DFT results

| Compound | Method | Stiffness matrix element C44 [GPa] | Hill-averaged Poisson ratio | Empirical Vickers hardness estimate [GPa] | Aggregate compressional wave velocity VP [km/s] | Aggregate shear-wave velocity VS [km/s] | Debye temperature from elastic constants [K] | measured |
|---|---|---|---|---|---|---|---|---|
| Ge-III | Tersoff (force field) | 22.91 | 0.229 | 3.326 | 3.363 | 1.995 | 235.5 | Ge (Fd-3m): Poisson's ratio = 0.207 (isotropic average of measured elastic constants), Vickers hardness = 7.5 GPa (single crystal, 300 K), longitudinal speed of sound = 5.41 km/s, transverse speed of sound = 3.1 km/s (293 K); Ge (diamond, Fd-3m): Debye temperature = 378 K |